First-principles data

Calculations on NaMg2Cd2P3 in R-3m with r2SCAN meta-GGA (remark: doubtful) yield an electron effective mass m* of 0.11 mₑ.
Calculations on cubic BaSrAuSb in F-43m with r2SCAN meta-GGA yield a cell length a of 8.087 Å, a mass density of 6.827 g/cm^3 and a mean NN distance of 3.502 Å.
Calculations on InGaAl2N4 in Amm2 with DFT (PBEsol) yield a lowest ω<sub>opt</sub>(Γ) (< 0 if imaginary) of 110.2 cm⁻¹, a direction-averaged lattice contribution to the thermal conductivity at room temperature of 78.43 W/m-K and a Tr(κ<sub>L</sub>)/3 at room temperature with zero isotopic mass variance of 80.11 W/m-K.
With PET-OMAD-S+D3(BJ) (machine-learned potential), we obtain for triclinic La<sub>4</sub>Lu<sub>3</sub>ScO<sub>12</sub> in P-1 a volume of 14.0 Å³ per atom.
Calculations on beta-divanadium pentoxide (-1.2% (001) biaxial strain) with PET-OMAD-S+D3(BJ) (machine-learned potential) yield a volume of 10.8 Å³ per atom. When unstrained V2O5 (Pmmn) is measured, the volume is 12.65 Å³/atom (diffraction).
Calculations on Ta5NbC4 in P4/m (at 3 GPa) with r2SCAN meta-GGA yield a cell length a of 6.165 Å, a lattice constant c of 3.136 Å, a mass density of 14.57 g/cm^3, a mean NN distance of 2.313 Å, a minimum distance from C to its nearest neighbors of 2.304 Å and a distance from carbon to the furthest atom in its first coordination sphere of 2.618 Å.
With r2SCAN meta-GGA, we obtain for trigonal InSbTeO<sub>6</sub> in P312 (remark: without LO-TO splitting) an ω<sub>max</sub>(Γ) of 665 cm⁻¹.
With HSE06 hybrid DFT, we obtain for hexagonal carborundum (SiC) in P-6m2 (-3% [0001] uniaxial strain, lateral dimensions fixed) a calculated bandgap of 2.47 eV. Experimentally, unstrained SiC (4H, P63mc) has a band gap of 3.26 eV (300 K).
Calculations on spinel Zn2SnO4 in Fd-3m with OFR2 yield a volume of 11.5 Å³ per atom.
With HSE06 hybrid DFT, we obtain for orthorhombic ordered GeSe<sub>0.5</sub>S<sub>0.5</sub> in Pmc2<sub>1</sub> a calculated bandgap of 1.53 eV. Experiment gives GeSe0.5S0.5 (alloy, Pnma) a band gap of 1.38 eV (polarised absorption and photoreflectance).
With PBEsol+DMFT, we obtain for D022 NbGa<sub>3</sub> (under uniaxial strain of +1.6% in the [001] direction) a largest lasting magnetic moment of any d shell in the paramagnetic regime of 0.096 μ_B, a largest instantaneous d-electron local moment of 1.715 μ_B and a m*/m<sub>band</sub> of 1.088.
Calculations on tetragonal Ti<sub>2</sub>IrAg in P4/mmm (keeping the Sc<sub>2</sub>IrAg lattice) with HSE06 hybrid DFT (remark: without LO-TO splitting) yield an ω<sub>max</sub>(Γ) of 246 cm⁻¹.
With rVV10, we obtain for trigonal HfPtS<sub>2</sub>Se<sub>2</sub> in P3m1 a formation energy of -0.94 eV atom⁻¹.
With r2SCAN meta-GGA, we obtain for orthorhombic dibarium silicate (Ba<sub>2</sub>SiO<sub>4</sub>) in Fddd a lowest ω<sub>opt</sub>(Γ) (< 0 if imaginary) of 31.61 cm⁻¹.
Calculations on orthorhombic ordered YAgZn<sub>0.5</sub>Hg<sub>0.5</sub>Ga<sub>2</sub> in C222 with r2SCAN meta-GGA yield a density of electronic states g(E) within roughly 0.2 eV on either side of the Fermi level of 0.317 states/eV per atom.
With HSE06 hybrid DFT, we obtain for BaGa2Te4 in P4/nbm (on the lattice of BaIn2Te4) a calculated bandgap of 1.38 eV.